DFT results

ordered In0.5Ga0.5Sb [P3m1] | PBEsol | mean atomic volume 31.4 Å3/atom
anhydrous sodium sulfate-V, (001) biaxial strain, ε∥ = +3%, ε⊥ = 0 | HSE06@PBE | computed band gap Eg 6.85 eV
Na4MnSiF12 [R-3m] | LDA | computed band gap Eg 2.57 eV
marcasite iron disulphide [Pnnm], biaxial ε∥ = -1%, (001) plane | LDA | a-axis length 4.304 Å | unit cell dimension b 5.256 Å | cell parameter along the c axis 3.345 Å | ρ_calc 5.264 g/cc | avg. NN distance rNN 2.162 Å | minimum distance from Fe to its nearest neighbors 2.162 Å; vs lab value: FeS2 (Pnnm): a = 4.445, b = 5.425, c = 3.386 Å (diffraction, on the paper's own axes); unstrained FeS2 (marcasite, Pnnm): density = 4.8813 g/cm³ (X-ray density)
PtSTe [P-6m2] | PBE+D3(BJ) | E_f 0.00 eV/atom
ordered Hf0.75Zr0.25O2 [P-43m] | PBEsol+U | average electron effective mass 1.03 m0
GeHf5N8 [F-43m] | PBEsol | computed band gap Eg 0.78 eV
ordered Sc0.75In0.25N [P2_1/m], uniaxial strain ∥ [100]: +0.75% | r2SCAN | direction-averaged hole mass mh (harmonic mean) 0.567 m0 | E_strained − E_unstrained 0.626 meV atom⁻¹ | uniaxial tensile stress (negative in compression) 2.553 GPa
Al2Co [P-3m1] | PBEsol (remark: without LO-TO splitting) | highest phonon wavenumber at q = 0 (without LO–TO splitting) 349 cm⁻¹
ordered ZrS0.5Se1.5, 2D sheet | PBE | E_vac − E_VBM 5.73 eV
WMnZn [Ama2] | PBEsol | mean atomic volume 12.8 Å3/atom
CNNbV [P4/mmm], biaxial ε∥ = +2.4%, (001) plane | PBE | mean atomic volume 10.4 Å3/atom
O6ScTi2Y [P3m1] | SevenNet-l3i5 (machine-learned potential) | lowest optical phonon frequency at Γ (imaginary shown as negative) 74.73 cm⁻¹
Li2CaMn3O8 [R-3m] | HSE06 | magnetic moment 0.64 μ_B/atom
MgAl2O4 (magnesium aluminum oxide) [Imma], constrained to the MgGa2O4 lattice | PBEsol | avg. NN distance rNN 1.897 Å | average distance from the Al site to its first coordination shell 1.936 Å
AgBiF4 [Cmmm] | LDA | computed smallest valence-to-conduction band gap at the same k-point 1.387 eV
MnO (manganese monoxide) [P4_2/mmc] | revPBE (remark: not the ground state) | mean atomic volume 12.2 Å3/atom; vs lab value: MnO (Fm-3m): volume = 10.97 Å³/atom (diffraction)
C5Si4Ta [P3m1] | PET-MAD-S 1.6 (machine-learned potential) | lowest optical phonon frequency at Γ (imaginary shown as negative) 95.42 cm⁻¹
MoTe2 (molybdenum(IV) telluride), 2D sheet, +2% in-plane uniaxial strain perpendicular to the shortest lattice vector, other dimensions fixed | PBEsol | computed band gap Eg 0.00 eV
ordered Sn0.375Si0.625 [R3m], biaxial ε∥ = -2%, (0001) plane | PET-OMat-S (machine-learned potential) | E_strained − E_unstrained 9.327 meV atom⁻¹ | avg. in-plane stress (+ = tension) -2.954 GPa
O4SnZr [C2] | HSE06 | computed band gap Eg 4.33 eV
GdN (gadolinium mononitride) [Fm-3m] | PBEsol+U | magnetic moment 3.50 μ_B/atom; vs lab value: saturation moment per atom = 3.5 μB
C2HfSi [Pm] | PET-OMat-S (machine-learned potential) (remark: without LO-TO splitting) | highest phonon wavenumber at q = 0 (without LO–TO splitting) 896 cm⁻¹
Ga3PAs2 [Imm2], -2.25% uniaxial strain along [001] | r2SCAN | lowest optical phonon frequency at Γ (imaginary shown as negative) 84.09 cm⁻¹